| formula | symmetry | system | functional | remark | result | expt. |
|---|---|---|---|---|---|---|
| triclinic Br1 Cl1 N1 | No. 2 | - | rVV10 | - | hole effective mass (harmonic mean over directions) 1.636 m₀; Voigt–Reuss–Hill shear modulus 4.35 GPa; E_Hill 11.31 GPa; isotropic Poisson ratio (VRH) 0.301 | - |
| ZrTaSi | Imma | - | DFT (PBEsol) | - | incompressibility 167 GPa | - |
| trigonal Ge2 Si3 Sn1 | No. 156 | uniaxial strain ε = -1.6% along [0001] | DFT (r2SCAN) | - | strain-induced change in total energy 3.015 meV per atom; uniaxial stress (+ tensile, − compressive) -2.568 GPa | - |
| orthorhombic Br1 Cs1 I3 Pb1 Rb1 | No. 44 | - | r2SCAN+SOC | - | electron effective mass m* 0.20 m₀ | - |
| tetragonal Cu1 Ni1 Te1 | No. 129 | - | DFT (r2SCAN) | - | ρ0 × λ (∥ c) 16.08 10⁻¹⁶ Ω m² | - |
| trigonal Ga3 O14 Si2 Ta1 Zn3 | No. 150 | - | DFT (r2SCAN) | - | theoretical density 5.670 g/cc; mean NN distance 1.780 Å; a-axis lattice constant 7.821 Å; length of lattice vector c 4.789 Å; average distance from the Zn site to its 4 nearest neighbors 2.071 Å | - |
| rhombohedral S2 Sc1 Tl1 | No. 166 | - | WC | - | hole effective mass (harmonic mean over directions) 0.316 m₀ | - |
| rhombohedral ordered Mg0.5Zn0.5Te | No. 160 | - | hybrid DFT (HSE06) | - | cell volume per atom 31 Å3/atom | - |
| tetragonal Co5 Ni2 Pt1 | No. 139 | - | DFT (PBEsol) | - | incompressibility 239 GPa | - |
| rhombohedral Mg5 Zn1 | No. 155 | - | MS0 | - | density of states N(E) averaged over approximately EF ± 0.2 eV 0.293 states/eV per atom | - |
| cubic Cu1 Mo1 Nb1 Ti1 | No. 216 | (001)-plane biaxial strain: -0.5% | DFT (r2SCAN) | - | theoretical density 8.056 g/cc; mean NN distance 2.719 Å; shortest bond length from Nb to its first coordination sphere 2.719 Å; d_max from Nb to its first coordination shell 2.719 Å; strain component in the direction normal to (001) 0.704 % | - |
| K2MnCl4Br2 | I4/mmm | +2.4% biaxial strain in the (001) plane | MACE-MPA-0 (machine-learned potential) | - | cell volume per atom 30 Å3/atom | - |
| cubic Au1 Mo1 Zr2 | No. 225 | - | SCAN | - | calculated band gap 0.0 eV | - |
| rhombohedral Al1 Cu1 Te2 | No. 166 | - | DFT (r2SCAN) | - | density of states N(E) averaged over approximately EF ± 0.2 eV 0.409 states/eV per atom; mean carrier speed at the Fermi energy 5.337 10⁵ m/s; direction-averaged ωp 4.036 eV; intraband plasma energy for polarisation parallel to the basal plane 3.945 eV; c-axis Drude plasma frequency 4.211 eV; ρ0λ averaged over transport directions 18.57 10⁻¹⁶ Ω m² | - |
| orthorhombic Cd3 In1 La6 | No. 25 | - | PET-MAD-S 1.6 (machine-learned potential) | - | Voigt–Reuss–Hill shear modulus 17.09 GPa; E_Hill 45.65 GPa; isotropic Poisson ratio (VRH) 0.336; speed of sound (longitudinal, polycrystalline) 3.151 km s⁻¹; vt (polycrystal) 1.568 km s⁻¹; ΘD (elastic) 167.3 K | - |
| SrAl2O4 | Pnma | - | MGGAC | - | hole effective mass (harmonic mean over directions) 1.332 m₀ | - |
| tetragonal Be4 Hg1 S5 | No. 119 | -3% strain along [110], no Poisson relaxation | r2SCAN+D4 | - | calculated direct gap Eg,dir 2.433 eV | - |
| orthorhombic ordered Sc0.5Al0.5N | No. 59 | - | DFT (PBEsol) | - | cell volume per atom 10 Å3/atom | - |
| orthorhombic Al2 Ga4 N3 P3 | No. 21 | - | r2SCAN+rVV10 | - | formation enthalpy -0.5 eV/atom | - |
| tetragonal Mg1 Pd2 Pt1 | No. 123 | (001)-plane biaxial strain: +2% | hybrid DFT (HSE06) | without LO-TO splitting | highest Γ-point phonon frequency 255 cm^-1 | - |
| orthorhombic Ag3 Bi1 | No. 59 | - | DFT (PBEsol) | - | wavenumber of the lowest-lying optical phonon at the Brillouin zone centre (negative if imaginary) 40.95 cm^-1 | - |
| tetragonal Ag2 F1 Na1 Po1 | No. 123 | - | DFT (r2SCAN) | doubtful: the cell and its end members may not have kept one structure | excess enthalpy over a mechanical mixture of Pm-3m Na3PoF and Pm-3m Ag3PoF -23.56 meV per atom | - |
| tetragonal Ag2 Au2 Sb1 Sn1 | No. 107 | - | LAK | doubtful: it includes the strain energy of another functional's geometry | formation enthalpy 0.1 eV/atom | - |
| Ge3Si2 | Imm2 | - | DFT (PBEsol) | without LO-TO splitting | highest Γ-point phonon frequency 468 cm^-1 | - |
| tetragonal Cu1 Ti5 | No. 123 | - | DFT (r2SCAN) | - | calculated band gap 0.0 eV | - |
| cubic Ca2 Mn1 O6 Zr1 | No. 225 | keeping the Sr2ZrMnO6 lattice | DD-PBE0 | - | maximum site-projected spin moment 2.820 μ_B | - |
| InAlSn2 | P4/mmm | - | WC | - | density of states N(E) averaged over approximately EF ± 0.2 eV 0.456 states/eV per atom | - |
| orthorhombic Hg1 Se6 Zn5 | No. 21 | - | DFT (PBEsol) | - | electron effective mass m* 0.07 m₀ | - |
| FeScF6 | R-3 | on the lattice of FeAuF6 | G0W0+BSE | - | binding energy E_bind of the lowest momentum-direct exciton 2.971 eV; E_opt (first bright exciton) 7.342 eV; index of refraction at 589 nm (excitons included) 1.457 | - |
| orthorhombic Mg1 O3 V1 | No. 63 | (100)-plane biaxial strain: +1.6% | DFT (r2SCAN) | - | cell volume per atom 14 Å3/atom | unstrained Mg1 O3 V1 (Cmmm): volume = 13.88 Å³/atom (diffraction) |
| trigonal Ge4 Pb5 Si3 | No. 156 | - | hybrid DFT (HSE06) | doubtful: it includes the strain energy of another functional's geometry | formation enthalpy 0.3 eV/atom | - |
| orthorhombic Na1 S1 Se1 Tl1 | No. 24 | - | TASK | - | electron effective mass m* 0.50 m₀ | - |